Calculated properties

In the lab, unstrained Sr3Ti2O7 (Ruddlesden-Popper n=2, I4/mmm) shows a static permittivity of 57.9 (ceramic, 300 K, dielectric measurement). When n = 2 Ruddlesden–Popper Sr3Ti2O7 (-0.8% biaxial strain parallel to (001)) is calculated with r²SCAN+D3(BJ)-ATM, the ε_s is 67.5.
When CdSiN2 (I-42d, #122) (-2.4% biaxial strain parallel to (001)) is calculated with PBEsol, the ε_s is 10.5.
We ran r2SCAN on Ba2Cu3AgO4 (C2/m, #12) (+2% uniaxial deformation along [010], cell otherwise fixed) and found that its ε_s is 16.1.
Experimentally, unstrained MgSiO3 (phase not stated) has a static permittivity of 6 (ceramic, at 1 MHz). We ran r2SCAN on akimotoite (magnesium metasilicate) (+0.75% strain applied along the [1-100] axis) and found that its ε_s is 9.3.
We ran r2SCAN on Na2ZnSnS4 (I-42m, #121) and found that its ε_s is 7.0.
When CaAlAsO (P63mc, #186) is calculated with r2SCAN, the ε_s is 11.5.
We ran r2SCAN on Ba2La4S7O (R3m) and found that its ε_s is 15.3.
We ran r2SCAN on MgHfF6 (Fm-3m, #225) and found that its ε_s is 5.2.
We ran PBEsol on Cs2PdF6 (P-3m1) (at 5 GPa) and found that its ε_s is 5.3.
When Ba2ZrPbO6 (Fm-3m) (-0.5% uniaxial strain along [111]) is calculated with r2SCAN, the ε_s is 36.6.
When Cs3K2AuSb2 (R-3m, #166) is calculated with r²SCAN+D4, the ε_s is 11.7.
We ran LDA on CaSnF6 (Fm-3m, #225) and found that its ε_s is 4.7.
We ran PBEsol on Mg2CdZnO4 (R-3m, #166) and found that its ε_s is 16.3.
When SrLaPSe (R3m, #160) (+0.8% biaxial strain parallel to (0001)) is calculated with r2SCAN, the ε_s is 18.3.
We ran PBEsol on Ba4SiGeS4Se4 (Pm, #6) (-1.5% strain applied along the [010] axis) and found that its ε_s is 11.9.
We ran PBEsol on CsTaOBr2Cl2 (C2) and found that its ε_s is 8.7.
We ran PBEsol on Y2Ag2Se3S (Cm, #8) and found that its ε_s is 15.2.
We ran r2SCAN on AgAlO2 (Pna21) (+4.5% uniaxial strain along [001]) and found that its ε_s is 9.5.
We ran PBEsol on Rb3YBr6 (R-3, #148) and found that its ε_s is 6.1.
When KTlH2Cl4 (I422, #97) is calculated with PBEsol, the ε_s is 13.9.
When Ba2ScTaO6 (P4/mmm) is calculated with PBEsol, the ε_s is 65.1.
When BaSrLu2Se6 (Cm, #8) is calculated with r2SCAN, the ε_s is 12.6.
We ran PBEsol on K2AuCuS2 (C2/m) and found that its ε_s is 10.9.
When Au3NbSe2Te2 (Cmm2, #35) (with the lattice vectors of Ag3NbSe2Te2) is calculated with r2SCAN, the ε_s is 9.0.
When BaZnBO3F (P-6, #174) is calculated with PBEsol, the ε_s is 10.9.
We ran r2SCAN on Sn3GeO8 (P-4m2, #115) (pressure: 5 GPa) and found that its ε_s is 12.2.
When Ga2Al2TeSe5 (P1, #1) is calculated with PBEsol, the ε_s is 11.1.
When Sc2InAl3N6 (P-3m1, #164) is calculated with PBEsol, the ε_s is 29.6.
We ran PBEsol on Mg2CdZnSe4 (P-4m2, #115) (+1% biaxial strain parallel to (110)) and found that its ε_s is 8.9.
When In3Al4P7 (R3m, #160) is calculated with PBEsol, the ε_s is 11.8.
When RbInO2 (R-3m, #166) is calculated with PBEsol, the ε_s is 11.2.
When BaPdH2 (R-3m, #166) is calculated with PBEsol (remark: doubtful), the ε_s is 17.0.